At the DFT-PBE level, tantalum nitride [P63/mmc] shows a volume of 10.8 Å^3/atom. Experimentally, TaN (P63/mmc) has a volume of 9.89 Å³/atom (diffraction).

According to PET-OMat-S (machine-learned potential), AgCuSn [F-43m] has a volume of 19.8 Å^3/atom.

According to PET-OMat-S (machine-learned potential), lutetium [P63/mmc] has a volume of 29.5 Å^3/atom. In experiments on Lu (P63/mmc), the volume is 29.69 Å³/atom (diffraction).

At the DFT-PBE level, MgZnO2 [P-6m2] shows a volume of 11.6 Å^3/atom.

At the DFT-PBE level, Tl [P63/mmc] (at 2 GPa) shows a volume of 29.5 Å^3/atom. When Tl (P63/mmc) at ambient pressure is measured, the volume is 28.57 Å³/atom (297 K, diffraction).

At the DFT-PBE level, rock salt hafnium nitride [Fm-3m] shows a volume of 11.7 Å^3/atom. Experiment gives it a volume of 11.53 Å³/atom (diffraction).

At the DFT-PBEsol level, InCl [Cmcm] shows a volume of 27.6 Å^3/atom. As measured, InCl (P213) has a volume of 29.56 Å³/atom (diffraction).

At the GFN1-xTB (tight binding) level, CuAu-ordered In0.5Ga0.5P [P-4m2] shows a volume of 24.1 Å^3/atom.

At the DFT-PBEsol level, NaTaAs2 (sodium tantalum arsenide) [R-3m] (remark: doubtful: it relaxed to a cell whose proportions differ from the given one's by over 8%) shows a volume of 20.3 Å^3/atom.

According to DFT-PBEsol, 3C-silicon carbide [F-43m] (-3.6% biaxial strain parallel to (001)) has a volume of 9.8 Å^3/atom. Measurements on unstrained SiC (F-43m) find a volume of 10.35 Å³/atom (diffraction).

At the DFT (LDA) level, B4 magnesium sulfide shows a volume of 22.4 Å^3/atom. When MgS (Fm-3m) is measured, the volume is 17.61 Å³/atom (diffraction).

At the DFT (LDA) level, CGeTi2 MAX phase [P63/mmc] shows a volume of 12.7 Å^3/atom.